{"formula": "fct PtFe", "experiment": "ordered moment = 2.8 μB (for Fe, by neutron diffraction, on a bulk sample)", "xc": "LDA (VWN)", "density of states within about 0.2 eV of the Fermi level [states/eV per atom]": 0.679, "mean Fermi velocity [10⁵ m/s]": 4.903, "spin polarisation near the Fermi level [%]": -31.00, "largest spin moment on one atom [μB]": 2.788}